DFT results

Formula	Space group	Case	Method	Remark	Result	observed
trigonal ordered NbSe1.5Te0.5	P3m1	neutral Te antisite on the Se site (Te_Se) (site 1 of 3), 24-atom supercell at +1% (0001) epitaxial strain	PBE+D3(BJ)	-	density of states within about 0.4 eV of the Fermi level 0.666 states/eV per atom	-
CuPt-type In0.5Ga0.5As	-	(11-20) surface plane, thickness t = 12.5 Å	PBE+D3(BJ)	-	calculated smallest direct gap 0.733 eV	bulk In0.5Ga0.5As (alloy, F-43m): band gap = 0.81 eV
orthorhombic MoNb3N4	Pmm2	-	DFT-PBEsol	-	lattice constant a 2.919 Å; lattice constant b 5.677 Å; lattice constant c 5.044 Å	-
FeB-type hafnium monosilicide	-	-	r2SCAN+rVV10	doubtful: it includes the strain energy of another functional's geometry	energy of formation -0.9 eV/atom	formation enthalpy = -142 kJ/mol, or -0.737 eV/atom (298 K)
hexagonal Mo3W2NbS6Se6	P-62m	-	rev-vdW-DF2	-	volume 19 Å³/atom	-
Pb2SnSe3	Immm	-	PET-MAD-S 1.6 (machine-learned potential)	-	volume 29 Å³/atom	-
w-aluminium nitride	-	neutral interstitial N (N_i), periodic cell with 48 atoms	DFT-PBEsol	-	largest shift of a host atom 0.801 Å	-
WC	Immm	Ge substituting for C, under -1.5% of biaxial strain in the (110) plane, 1 in 16	DFT-PBEsol	-	lattice constant a 3.026 Å; lattice constant b 3.224 Å; lattice constant c 4.280 Å; mean distance from the doped site to its 6 nearest neighbours 2.436 Å; change in volume per atom 3.517 %	-
TaNbAl6	C2/m	(010) surface, 9.6 Å film	DFT-PBE	-	mean distance to the nearest neighbour 2.709 Å; distance between the film's outermost nuclei 7.758 Å; shortest distance between two atoms 2.662 Å	-
Al5InP6	Cm	-	DFT-PBE	doubtful: it includes the strain energy of another functional's geometry	energy of formation -0.6 eV/atom	-
Ga5As2Sb3	-	(100) film, about 8 Å thick ({110} on the underlying cubic axes)	DFT-HSE06	-	ionization energy 5.1 eV	-
orthorhombic Ti2CN	Pmmn	(100) surface plane, thickness t = 7.5 Å	DFT-PBEsol	-	mean distance to the nearest neighbour 2.036 Å; distance between the film's outermost nuclei 6.026 Å; shortest distance between two atoms 1.969 Å	-
2H-gallium(III) antimonide	-	-	revPBE	-	calculated smallest direct gap 0.174 eV	GaSb (P63mc): band gap = 0.84 eV (nanostructure, monochromated valence EELS onset)
cubic CoFeCrSi	F-43m	-	DFT-PBE	doubtful	calculated band gap 0.0 eV	-
monoclinic ordered W0.5Mo0.5S2	Pm	freestanding sheet, 4 ML	PBE+D3(BJ)	-	mean distance to the nearest neighbour 2.403 Å; height between the outermost atoms 21.23 Å; mean spacing of the layers 6.031 Å	-
trigonal AlGa2PAs2	P3m1	(11-20) surface plane, thickness t = 6.0 Å	SevenNet-l3i5 (machine-learned potential)	-	surface energy 0.7 J/m2	-
CaMgRh4O8	F-43m	-	HSE06@PBE	-	calculated band gap 2.8 eV	-
orthorhombic GaIn2N3	Cmc21	(100) surface plane, thickness t = 5.2 Å	PBE0@PBE	-	ionization energy 6.1 eV	-
tetragonal ordered In0.5Ga0.5Se	P4/mmm	neutral Se monovacancy (V_Se) (next to 2 Ga and 4 In), periodic cell with 32 atoms	DFT-PBEsol	-	density of states within about 0.4 eV of the Fermi level 0.330 states/eV per atom	-
LaSiGeTaO8	I-4m2	-	MACE-MPA-0 (machine-learned potential)	-	volume 13 Å³/atom	-
Ti2CGe MAX phase	-	neutral Ge monovacancy (V_Ge), periodic cell with 32 atoms	DFT-r2SCAN	-	mean outward shift of the defect site's first shell of neighbours -0.007 Å; largest shift of a host atom 0.066 Å	-
orthorhombic ordered W0.5Mo0.5	Cmmm	(010) surface plane, thickness t = 6.7 Å	DFT-PBEsol	-	density of states within about 0.2 eV of the Fermi level 0.891 states/eV per atom	-
BiVO4	P4/nbm	(100) surface, 5.6 Å film	DFT-PBE	-	calculated smallest direct gap 2.436 eV	-
BaSeS	Cc	(010) surface, 9.9 Å film	DFT-PBE	-	calculated band gap 1.3 eV	-
PbO-type iron monotelluride	-	-	PBE+D3(BJ)	-	lattice constant a 3.609 Å; lattice constant c 6.261 Å; density 7.472 g/cm³; mean distance to the nearest neighbour 2.560 Å; mean spacing of the layers 6.261 Å	a = 3.821, c = 6.285 Å (300 K, powder XRD), density = 6.8 g/cm³ (tetragonal, 298 K)
SnSi5Ge6	P3m1	-	DFT (LDA)	-	energy of formation 0.1 eV/atom	-
rock-salt ZrN	Fm-3m	P substituting for N, 1 in 16	SevenNet-0 (machine-learned potential)	-	substitution energy 2.5 eV	-
hexagonal trilithium nitride	P6/mmm	neutral Li monovacancy (V_Li) (6-fold site), Li-rich environment, 32 atoms per supercell	PET-OMat-S (machine-learned potential)	-	defect formation energy 1.1 eV	-
monoclinic Ta2Nb4C3	C2/m	(110) surface plane, thickness t = 9.2 Å	DFT-PBE	-	mean distance to the nearest neighbour 2.135 Å; distance between the film's outermost nuclei 8.377 Å; shortest distance between two atoms 2.050 Å	-
orthorhombic ordered CsPbI1.5Cl0.5Br	Fmmm	-	DFT-PBEsol	-	density 4.787 g/cm³; mean distance to the nearest neighbour 3.203 Å; lattice constant a 11.72 Å; lattice constant b 11.87 Å; lattice constant c 12.53 Å; mean distance from Cl to its 2 nearest neighbours 2.808 Å	-
trigonal YGe2SbTe5	P3m1	neutral Te monovacancy (V_Te) (next to 3 Ge and 3 Sb), 36-atom cell, chemical potentials of the pure elements	MACE-MPA-0 (machine-learned potential)	doubtful: it includes the strain energy of another functional's geometry	defect formation energy 1.8 eV	-
tetragonal CdPbCs2Br6	P4/mmm	-	SevenNet-0 (machine-learned potential)	-	energy of formation -1.4 eV/atom	-